First-principles data

Ge5Si7 in Cm by GFN1-xTB (tight binding) -> ΘD (elastic) 403.2 K
Al₃Sc₂B₃N₈ in No. 6 by r2SCAN meta-GGA (remark: doubtful) -> me* 1.45 m_0
ordered MgSi₀.₅Ge₀.₅N₂ in No. 7, (010) biaxial strain, ε = +0.75% by DFT (PBEsol) -> ΔE vs. the undeformed cell 1.206 meV atom⁻¹, average in-plane stress (tensile positive) 2.346 GPa
Sb₂S₂Te in No. 139 by r2SCAN meta-GGA -> formation enthalpy -0.01 eV/atom
Sc₂Ba₃S₆ in No. 139 by DFT (PBEsol) -> mass density 3.890 g cm⁻³, average nearest-neighbor distance ⟨dNN⟩ 2.625 angstrom, cell length a 4.898 angstrom, c-axis lattice parameter 24.70 angstrom, ⟨d⟩ from the Sc site to its 5 NNs 2.474 angstrom
HfTi3O8 in C222 by SevenNet-0 (machine-learned potential) -> average volume per atom 12.4 Å³ per atom
cubic Ba2BiTaO6 in Fm-3m, -0.75% uniaxial strain along [001] by DFT (PBEsol) -> me* 0.67 m_0
ordered MgHf₀.₅Ti₀.₅O₃ in No. 25 by HSE06 hybrid DFT -> computed minimum direct band gap 4.539 eV
MgGeFe₄O₈ in No. 216, spin-restricted by DFT (PBEsol) -> cell length a 8.110 angstrom, mass density 5.583 g cm⁻³, average nearest-neighbor distance ⟨dNN⟩ 1.909 angstrom
ordered AlP₀.₂₅Sb₀.₇₅ in No. 25, (001) biaxial strain, ε = +1% by DFT (PBEsol) -> ΔE vs. the undeformed cell 1.411 meV atom⁻¹, average in-plane stress (tensile positive) 0.855 GPa
Mg5S4Se in R3m by DFT (PBE) -> average volume per atom 24.4 Å³ per atom
Ti₂PbSrO₆ in No. 63 by MACE-MPA-0 (machine-learned potential) -> average volume per atom 12.4 Å³ per atom
NbAlC₂ in No. 156 by AM05 (remark: doubtful: it includes the strain energy of another functional's geometry) -> formation enthalpy 0.14 eV/atom
ordered GaTe₀.₅Se₀.₅ in No. 69 by DFT (PBE) -> maximum distance from Ga to its first-shell neighbors 3.421 angstrom
Fe₂RuLaO₆ in No. 146 by DFT (PBEsol) -> net magnetic moment μ 0.10 μB/atom
ordered Ge₀.₇₅Si₀.₂₅ in No. 160, (10-10) biaxial strain, ε = -3% by PW91 (remark: doubtful: the gap is so narrow that the bands may be crossed or inverted) -> computed minimum direct band gap 0.097 eV
ordered Hf₀.₅Zr₀.₅S₂, 2D slab, uniaxial Δa/a0 = +1.2%, with a the shortest lattice vector by HSE06@PBE -> ionization energy 7.00 eV
ordered Zr₀.₅Ti₀.₅Si₀.₇₅Ge₀.₂₅ in No. 6, +1.5% shear deformation between [100] and [001] by DFT (PBEsol) -> average nearest-neighbor distance ⟨dNN⟩ 2.547 angstrom, shortest center-to-vertex distance in the Ti coordination polyhedron 2.561 angstrom, maximum distance from Ti to its first-shell neighbors 2.836 angstrom
Li2CO3 in C2/m by SevenNet-0 (machine-learned potential) -> average volume per atom 9.5 Å³ per atom; vs observed: Li2CO3 (C2/c): volume 9.73 Å³/atom (diffraction)
GeSiC in Imm2, +1% biaxial strain in the (001) plane by RPBE -> average DOS within approximately ±0.2 eV of the Fermi level 0.050 states/eV per atom
Pd₃PtGe₄ in No. 6, (001) biaxial strain, ε = -3% by DFT (PBE) -> computed energy gap 0.00 eV
AlGa₃In₂Sb₆ in No. 156 by SevenNet-0 (machine-learned potential) -> formation enthalpy -0.13 eV/atom
PbZnMg₁₀ in No. 189 by PET-OMat-S (machine-learned potential) -> average volume per atom 22.6 Å³ per atom
LuLi₂Cl₅ in No. 87, uniaxial strain ∥ [110]: -0.75% by DFT-LDA -> computed minimum direct band gap 4.653 eV
ordered AgGa₀.₅Al₀.₅O₂ in No. 7 by HSE06@PBE -> computed minimum direct band gap 2.167 eV
MoW₂N₃ in No. 187, (0001) biaxial strain, ε = +1% by DFT (PBE) -> average volume per atom 10.5 Å³ per atom
rock-salt RbBr in Fm-3m, -2% uniaxial strain along [001] by GW (G0W0 from PBE) -> computed minimum direct band gap 6.785 eV; vs observed: unstrained RbBr (rocksalt, Fm-3m): band gap 7.4 eV
Li2Co3NbO8 in P63mc by PET-OMat-S (machine-learned potential) -> average volume per atom 9.6 Å³ per atom
SnTiS₄ in No. 156 by HSE06 hybrid DFT -> computed minimum direct band gap 1.355 eV
scandium niobate (ScNbO₄) in No. 115, at p = 20 GPa by DFT (PBE) -> average volume per atom 9.8 Å³ per atom
CoCuAl in Imma by DFT (PBEsol) -> maximum distance from Co to its first-shell neighbors 2.360 angstrom
tantalum phosphide (TaP) in No. 187, (0001) biaxial strain, ε = +1.2% by DFT (PBE) -> average DOS within approximately ±0.2 eV of the Fermi level 0.164 states/eV per atom, ⟨vF⟩ 4.011 10⁵ m/s, ΔE vs. the undeformed cell 4.059 meV atom⁻¹, average in-plane stress (tensile positive) 3.503 GPa